MS-B86bl gives FeB₂O₄ in #15 (remark: not the ground state) a magnetic moment of 0.57 Bohr magnetons per atom.
hybrid DFT (HSE06) gives CrAu₂O₂ in #164 ((0001) biaxial strain, ε = +1%) (remark: doubtful: the k-mesh, or the interpolation on it, may be too coarse) a magnetic moment of 0.59 Bohr magnetons per atom.
DFT (r2SCAN) predicts that ordered EuS₀.₂₅Se₀.₅Te₀.₂₅ in #65 has a magnetic moment of 3.50 Bohr magnetons per atom.
hybrid DFT (HSE06) predicts that RuCaO₄ in #88 ((001) biaxial strain, ε = -0.5%) has a magnetic moment of 0.00 Bohr magnetons per atom.
r2SCAN-L predicts that MnPt in #221 (lattice fixed to that of NiMn) has a magnetic moment of 2.17 Bohr magnetons per atom.
DFT (r2SCAN) gives YVOSe2 in C2/m a magnetic moment of 0.40 Bohr magnetons per atom.
hybrid DFT (HSE06) gives rutile VO₂ in #136 (at 2.5 GPa) a magnetic moment of 0.33 Bohr magnetons per atom.
AM05 predicts that Au₂TiYGe₂ in #156 has a magnetic moment of 0.00 Bohr magnetons per atom.
MS0 predicts that Ni₂TiCoN in #123 has a magnetic moment of 0.25 Bohr magnetons per atom.
DFT-PBEsol gives GaAg₂EuGe in #107 a magnetic moment of 1.36 Bohr magnetons per atom.
r2SCAN+rVV10 predicts that Co₆TaHfSc₄ in #139 has a magnetic moment of 0.28 Bohr magnetons per atom.
AM05 predicts that BiMn₂ in #129 (remark: not the ground state) has a magnetic moment of 1.77 Bohr magnetons per atom.
DFT (r2SCAN) gives NiCo₃Rh₂ in #12 (+2% [001] uniaxial strain, lateral dimensions fixed) a magnetic moment of 1.40 Bohr magnetons per atom.
LC-ωPBE gives FeEu₂H₆ in #225 ((001) biaxial strain, ε = -0.5%) a magnetic moment of 1.56 Bohr magnetons per atom.
DFT (r2SCAN) gives Fe2NiGa in F-43m (on the lattice of Fe2NiSi) a magnetic moment of 1.29 Bohr magnetons per atom. As measured, unstrained Fe2NiGa (inverse Heusler, Hg2CuTi type, F-43m) has a saturation moment per atom of 1.222 μB (SQUID magnetometry).
DFT (LDA) predicts that Nb3Co2In3 in P-62m has a magnetic moment of 0.17 Bohr magnetons per atom.
BLYP gives FeCo₂ in #15 a magnetic moment of 1.85 Bohr magnetons per atom.
hybrid DFT (HSE06) predicts that ZnMn₃C in #221 ((110) biaxial strain, ε = -2.4%) has a magnetic moment of 2.20 Bohr magnetons per atom. When unstrained ZnMn3C (perovskite, Pm-3m) is measured, the saturation moment per atom is 0.948 μB (ferromagnetic, per Mn atom).
hybrid DFT (HSE06) predicts that Ni₅Fe in #65 has a magnetic moment of 1.25 Bohr magnetons per atom.
DFT-PBEsol predicts that Al₆IrRuFe₄ in #139 has a magnetic moment of 0.25 Bohr magnetons per atom.
AM05 gives chalcopyrite AgFeSe2 in I-42d a magnetic moment of 0.00 Bohr magnetons per atom.
AM05 predicts that CoNiO₂ in #166 (lattice fixed to that of PtCoO₂) has a magnetic moment of 0.00 Bohr magnetons per atom.
PBEsol+SOC gives LiNi7 in Fm-3m (on the lattice of PtNi7) a magnetic moment of 0.48 Bohr magnetons per atom.
DFT (LDA) gives RhVSb in #216 (at 5 GPa) a magnetic moment of 0.33 Bohr magnetons per atom.